First-principles data

Task: estimate the r²SCAN result for PdAu2Sn2Sb2 in C2/m, No. 12.
Answer: a-axis lattice constant 12.83 Å, b lattice parameter 4.297 Å, lattice parameter c 7.021 Å, mass per unit volume 9.998 g/cm³, mean NN distance 2.736 Å and conventional unit cell angle β 122.6 degrees

Task: estimate the r²SCAN result for beta-Cu3V2O8 (remark: not the ground state).
Answer: a-axis lattice constant 6.224 Å, b lattice parameter 7.936 Å, lattice parameter c 6.437 Å and conventional unit cell angle β 110.3 degrees
Experiment gives it a = 6.249, b = 7.994, c = 6.378 Å (on the paper's own axes).

Q: What does r²SCAN give for Ga substituting for C in Na2MgC2O6 in R-3 (1 in 8)?
A: The a-axis lattice constant is 4.999 Å, the lattice parameter c is 16.30 Å, the average of the 3 shortest interatomic distances from the doping site is 1.752 Å and the relative change in volume per atom is 3.876 %.

Q: What does r²SCAN give for Te substituting for Sb in B4PAsSb2 in I-42m (1 in 8)?
A: The a-axis lattice constant is 4.959 Å, the lattice parameter c is 9.927 Å, the average of the 4 shortest interatomic distances from the doping site is 2.256 Å and the relative change in volume per atom is 0.047 %.

Q: What does r²SCAN give for ordered Mg0.5Cd0.5Se0.5Te0.5 in I212121, No. 24?
A: The a-axis lattice constant is 6.274 Å, the b lattice parameter is 6.279 Å and the lattice parameter c is 12.53 Å.

Q: What does rev-vdW-DF2 give for Au at the As position in GeAs2Te4 in R-3m, No. 166 (on 1 of 8 sublattice sites)?
A: The a-axis lattice constant is 4.118 Å, the lattice parameter c is 38.93 Å, the average of the 6 shortest interatomic distances from the doping site is 2.913 Å and the relative change in volume per atom is -2.051 %.

Task: estimate the r²SCAN result for Rh3In3Ga in R-3m, No. 166.
Answer: a-axis lattice constant 8.784 Å and lattice parameter c 5.538 Å

Q: What does r²SCAN give for Mn substituting for As in Cu3AsS4 in Pmn21 (1 in 4)?
A: The a-axis lattice constant is 7.368 Å, the b lattice parameter is 6.386 Å, the lattice parameter c is 6.128 Å, the average of the 4 shortest interatomic distances from the doping site is 2.250 Å and the relative change in volume per atom is -0.404 %.

Task: estimate the r²SCAN result for LaPd4Zn8 in C2/m.
Answer: a-axis lattice constant 10.31 Å, b lattice parameter 8.795 Å and lattice parameter c 5.419 Å

Task: estimate the r²SCAN result for RhPt2B in Pmmn, No. 59.
Answer: a-axis lattice constant 2.794 Å, b lattice parameter 7.782 Å and lattice parameter c 4.808 Å

Task: estimate the r²SCAN result for Ru at the Ge position in Fe13Ge3 in Pm-3m, No. 221 (on 1 of 6 sublattice sites).
Answer: a-axis lattice constant 5.785 Å, average of the 8 shortest interatomic distances from the doping site 2.512 Å and relative change in volume per atom 0.966 %

Task: estimate the HSE result for InGaTe3 in P21/c, No. 14.
Answer: a-axis lattice constant 7.494 Å, b lattice parameter 8.258 Å, lattice parameter c 13.44 Å, mass per unit volume 5.387 g/cm³, mean NN distance 2.659 Å and conventional unit cell angle β 122.7 degrees

Task: estimate the HSE result for ordered Rb0.5Na0.5HgBr3 in R-3, No. 148.
Answer: a-axis lattice constant 7.219 Å, lattice parameter c 25.24 Å, mass per unit volume 4.326 g/cm³, mean NN distance 2.888 Å and shortest nearest-neighbor distance 2.800 Å

Q: What does r²SCAN give for Sc2Pd2Ge in C2/c, No. 15?
A: The a-axis lattice constant is 9.150 Å, the b lattice parameter is 5.826 Å, the lattice parameter c is 7.055 Å, the mass per unit volume is 7.066 g/cm³, the mean NN distance is 2.647 Å and the conventional unit cell angle β is 110.2 degrees.

Task: estimate the GGA-PBEsol result for Pb substituting for In in Cu17In2 in R-3m (1 in 4).
Answer: a-axis lattice constant 8.296 Å, lattice parameter c 12.33 Å, average of the 19 shortest interatomic distances from the doping site 3.077 Å and relative change in volume per atom 0.864 %

Q: What does r²SCAN give for ordered Ba0.5Ca0.5CuSi in P-3m1, No. 164?
A: The a-axis lattice constant is 4.102 Å, the lattice parameter c is 9.280 Å, the mass per unit volume is 4.429 g/cm³, the mean NN distance is 2.679 Å and the shortest nearest-neighbor distance is 2.369 Å.

Task: estimate the r²SCAN result for CuSnAsS4 in Imma, No. 74.
Answer: a-axis lattice constant 7.318 Å, b lattice parameter 7.503 Å and lattice parameter c 10.32 Å

Task: estimate the r²SCAN result for ZrTa2 in P63/mmc.
Answer: a-axis lattice constant 5.573 Å, lattice parameter c 8.944 Å, mass per unit volume 12.51 g/cm³, mean NN distance 2.896 Å and shortest nearest-neighbor distance 2.723 Å

Task: estimate the r²SCAN result for vanadium at the Nb position in Nb3Au in Pm-3n, No. 223 (x_V = 16.7%).
Answer: a-axis lattice constant 5.173 Å, average of the 14 shortest interatomic distances from the doping site 3.001 Å and relative change in volume per atom -2.504 %

Task: estimate the GGA-PBEsol result for a (101) slab of LaYAu4 (with a thickness of about 10 Å).
Answer: a-axis lattice constant 3.746 Å, b lattice parameter 9.927 Å, mean NN distance 2.939 Å and thickness excluding van der Waals radii 8.765 Å

Task: estimate the r²SCAN result for TaNbCo5Ni in P4/mmm, No. 123 (remark: doubtful: a missing or small moment may come from starting with too little spin, or none).
Answer: a-axis lattice constant 3.629 Å and lattice parameter c 7.118 Å

Q: What does r²SCAN+rVV10 give for Cl substituting for Se (site 2 of 4) in TaWSe2Te2 in P3m1 (1 in 12)?
A: The a-axis lattice constant is 3.482 Å, the lattice parameter c is 27.23 Å, the average of the 3 shortest interatomic distances from the doping site is 2.574 Å and the relative change in volume per atom is -0.457 %.

Q: What does GGA-PBEsol give for Bi at the Hf position in Gd2Hf2O7 in Fd-3m, No. 227 (on 1 of 8 sublattice sites)?
A: The a-axis lattice constant is 10.54 Å, the average of the 6 shortest interatomic distances from the doping site is 2.220 Å and the relative change in volume per atom is 1.755 %.

Q: What does HSE give for SrMg5Se6 in C2/m, No. 12?
A: The a-axis lattice constant is 6.869 Å, the b lattice parameter is 11.92 Å, the lattice parameter c is 6.858 Å, the mass per unit volume is 4.285 g/cm³, the mean NN distance is 2.691 Å and the conventional unit cell angle β is 109.5 degrees.

Task: estimate the HSE06+D3 result for AlGa3Te2Se2 in P1.
Answer: a-axis lattice constant 3.924 Å, b lattice parameter 6.795 Å, lattice parameter c 8.733 Å, mass per unit volume 4.795 g/cm³, mean NN distance 2.514 Å and average distance from Al to its 4 nearest neighbors 2.579 Å

Q: What does r²SCAN give for Au at the Zn position (12-fold site) in Zr3Zn3N in Fd-3m, No. 227 (on 1 of 12 sublattice sites)?
A: The a-axis lattice constant is 12.11 Å, the average of the 12 shortest interatomic distances from the doping site is 2.876 Å and the relative change in volume per atom is 0.649 %.

Q: What does r²SCAN give for Ti substituting for In in wurtzite InP in P63mc (1 in 24)?
A: The a-axis lattice constant is 4.162 Å, the lattice parameter c is 6.835 Å, the average of the 4 shortest interatomic distances from the doping site is 2.453 Å and the relative change in volume per atom is -0.453 %.

Q: What does r²SCAN give for Ni at the Ru position in MgRuFeP2 in I-4m2, No. 119 (on 1 of 5 sublattice sites)?
A: The a-axis lattice constant is 3.880 Å, the lattice parameter c is 9.048 Å, the average of the 4 shortest interatomic distances from the doping site is 2.230 Å and the relative change in volume per atom is -1.461 %.

Task: estimate the r²SCAN+rVV10 result for TaMn2S6 in C2/m, No. 12.
Answer: a-axis lattice constant 13.04 Å, b lattice parameter 3.353 Å and lattice parameter c 8.084 Å

Task: estimate the HSE result for Te substituting for Se (site 2 of 3) in SrPSe3 in P21/c (1 in 24).
Answer: a-axis lattice constant 7.109 Å, b lattice parameter 7.879 Å, lattice parameter c 12.02 Å, avg. dopant–NN distance 2.430 Å and relative change in volume per atom 0.885 %

Task: estimate the HSE result for La3MnGaS7 in P63, No. 173 (remark: not the ground state).
Answer: a-axis lattice constant 10.22 Å, lattice parameter c 6.122 Å, mass per unit volume 4.587 g/cm³, mean NN distance 2.517 Å and average distance from Ga to its 4 nearest neighbors 2.273 Å
Experimentally, La3MnGaS7 (P63) has a = 10.215, c = 6.024 Å (diffraction).

Task: estimate the GGA-PBEsol result for Fe at the Pt position (site 3 of 3) in PuPt5 in Cm, No. 8 (on 1 of 30 sublattice sites).
Answer: a-axis lattice constant 9.023 Å, b lattice parameter 5.251 Å, lattice parameter c 5.229 Å, average of the 6 shortest interatomic distances from the doping site 2.542 Å and relative change in volume per atom -0.450 %